With BLYP, we obtain for Al2NP (space group R3m, No. 160) (uniaxial strain ε = -0.8% along [1-100]) a volume per atom of 16.0 Å^3/atom.
Calculations on ZnO (space group P63/mmc, No. 194) with HSE06@PBE yield a calculated energy gap of 2.37 eV. In the lab, ZnO (phase not stated) shows a band gap of 3.2 eV (probably optical gap).
Calculations on NbTiSi2 (space group P4/mmm, No. 123) with LDA yield a calculated energy gap of 0.00 eV.
With PET-OMAD-S (machine-learned potential), we obtain for Sn5ZrN8 (space group F-43m, No. 216) a frequency of the lowest Γ-point optical mode (negative values denote imaginary frequencies) of 104.1 cm^-1.
With LDA, we obtain for antiperovskite Fe3MnN (uniaxial strain ε = -1% along [110]) a density of states N(E) averaged over approximately EF ± 0.2 eV of 1.106 states/eV per atom, a spin polarization P close to the Fermi level of -12.26 %, a largest atomic spin magnetic moment of 3.707 μB, an energy relative to the unstrained structure of 0.612 meV per atom and an axial stress under uniaxial loading (tensile positive) of -1.271 GPa.
Calculations on WTiN (space group P31m, No. 157) (ε_biax = +2.4% in the (0001) plane) with PET-MAD-S 1.6 (machine-learned potential) yield a volume per atom of 12.3 Å^3/atom.
With r2SCAN, we obtain for In2TeS (space group Fmmm, No. 69) (ε_biax = -1% in the (001) plane) an energy relative to the unstrained structure of 1.174 meV per atom and an avg. in-plane stress (+ = tension) of -0.605 GPa.
Calculations on InLiO (space group P4/mmm) with PBE (remark: doubtful) yield a density of states N(E) averaged over approximately EF ± 0.2 eV of 0.164 states/eV per atom.
With PBE, we obtain for C2SiN4 (space group Cc, No. 9) (sheared by +2.25% between the [010] and [001] axes) an energy relative to the unstrained structure of 1.574 meV per atom and a shear component of the stress tensor of 2.960 GPa.
With CHGNet 0.3.0 (machine-learned potential), we obtain for TiSiO4 (space group C2) (+2% biaxial strain in the (001) plane) an energy relative to the unstrained structure of 6.255 meV per atom and an avg. in-plane stress (+ = tension) of 2.518 GPa.
Calculations on Heusler Co2FeGe (external pressure of 2.5 GPa) with LDA (remark: doubtful) yield a density of states N(E) averaged over approximately EF ± 0.2 eV of 0.940 states/eV per atom and a spin polarization P close to the Fermi level of -55.88 %.
Calculations on In4Te2SeS (space group P3m1) (+4.5% biaxial strain in the (0001) plane) with PBE+D3(BJ) yield a volume per atom of 33.2 Å^3/atom.
Calculations on Ni2CoB3 (space group Amm2, No. 38) (ε_biax = +3% in the (001) plane) with PBE yield an a of 9.232 Å, a b-axis length of 3.019 Å, a unit-cell parameter c of 7.141 Å, a ρ of 6.966 g/cm^3, an average nearest-neighbor distance of 1.934 Å and a shortest bond length from Co to its first coordination sphere of 2.072 Å.
With PBE, we obtain for Mo4GaTe8 (space group F-43m) (-1% biaxial strain in the (001) plane) a largest atomic spin magnetic moment of 0.186 μB, an energy relative to the unstrained structure of 2.192 meV per atom and an avg. in-plane stress (+ = tension) of -1.319 GPa.
With LDA, we obtain for InGa2PBi2 (space group I-4m2, No. 119) an elastic stiffness c33 of 76.17 GPa, an elastic stiffness c44 of 27.92 GPa, a Poisson's ratio (Voigt–Reuss–Hill average) of 0.313, a polycrystalline longitudinal elastic wave velocity vl of 3.459 km s⁻¹, a polycrystalline transverse sound velocity of 1.803 km s⁻¹ and a θD from elastic constants of 196.9 K.
Calculations on NbZrCN (space group R3m, No. 160) with PET-OMAD-S (machine-learned potential) yield a heat of formation of -1.25 eV per atom.
With PBE, we obtain for B11 TiAg (space group P4/nmm) (+1.5% biaxial strain in the (001) plane) an a of 2.956 Å, a unit-cell parameter c of 8.094 Å, a ρ of 7.315 g/cm^3, an average nearest-neighbor distance of 2.871 Å, a shortest bond length from Ag to its first coordination sphere of 2.944 Å and a maximum first-shell Ag–neighbour separation r_max of 2.956 Å. Measurements on unstrained TiAg (P4/nmm) find a = 2.903 Å.
With HSE06@PBE, we obtain for Zn3MgO4 (space group I-42m, No. 121) ((100) biaxial strain, ε∥ = +3%, ε⊥ = 0) a calculated energy gap of 2.76 eV. Measurements on Mg0.25Zn0.75O (alloy, wurtzite, P63mc) find a band gap of 3.8 eV (film, 300 K, optical absorption).
With MEAM (force field), we obtain for 51R-SiC a volume per atom of 10.4 Å^3/atom. When it is measured, the volume is 10.34 Å³/atom (51-layer polytype, diffraction).
Calculations on W2MoO9 (space group Cmmm) with r2SCAN (remark: doubtful) yield an electron effective mass m* of 0.26 m0.
With r2SCAN, we obtain for Mn2SeTe (space group P-6m2, No. 187) a calculated Eg (direct) of 1.309 eV. Experiment gives Mn2SeTe (alloy, P63mc) a band gap of 2.7 eV (film, UV-visible optical transmission).
Calculations on NaHgP (space group P63mc) with PET-MAD-S 1.6 (machine-learned potential) yield a bulk modulus K of 30 GPa.
Calculations on rhombohedral TiBaO3 with rev-vdW-DF2 (remark: doubtful: it includes the strain energy of another functional's geometry) yield an energy difference ΔE with respect to the P63/mmc phase of -12.42 meV per atom.
With HSE06@PBE, we obtain for BN (space group P-6m2) a calculated energy gap of 5.63 eV. Measurements on it find an optical gap of 6.04 eV (deep-UV cryogenic micro-photoluminescence of the exciton).
Calculations on CoPd (space group R-3m, No. 166) with PBE yield a net magnetic moment μ of 1.08 μB per atom. In the lab, CoPd (phase not stated) shows a saturation moment per atom of 1.16 μB.
Calculations on rhombohedral FeBiO3 (space group R3c, No. 161) with HSE03 (remark: not the ground state) yield a net magnetic moment μ of 1.00 μB per atom. As measured, FeBiO3 (perovskite) has a saturation moment per atom of 0.01 μB (in a saturating field, 5 K, weak ferromagnetism of canted antiferromagnet, epitaxial film, SQUID magnetometry).
With PBE, we obtain for AlGaAsSb (space group Pmm2, No. 25) (ε_biax = -2% in the (001) plane) (remark: without LO-TO splitting) a highest phonon wavenumber at q = 0 (without LO–TO splitting) of 345 cm^-1.
Calculations on Tl4C3 (space group R-3m, No. 166) with PBEsol yield a ρ of 10.72 g/cm^3, an average nearest-neighbor distance of 2.306 Å, an a of 3.824 Å, a unit-cell parameter c of 31.33 Å and a mean Tl-site bond distance (CN = 4) of 2.449 Å.
Calculations on NbPb2ScO6 (space group Pmm2, No. 25) (ε_biax = -1.5% in the (010) plane) with r2SCAN (remark: doubtful) yield an electron effective mass m* of 1.06 m0.
With PBE, we obtain for InZr2S3 (space group P-3m1, No. 164) an a of 3.675 Å, a unit-cell parameter c of 11.34 Å, a ρ of 4.927 g/cm^3, an average nearest-neighbor distance of 2.726 Å, a shortest bond length from In to its first coordination sphere of 3.433 Å and a maximum first-shell In–neighbour separation r_max of 3.675 Å.
Calculations on Sn2GeSi (space group P-4m2, No. 115) with PBE+D3 yield a bulk modulus K of 50 GPa.
Calculations on V2SiN2S2 (space group P-6m2, No. 187) with r²SCAN+rVV10 yield a volume per atom of 11.5 Å^3/atom.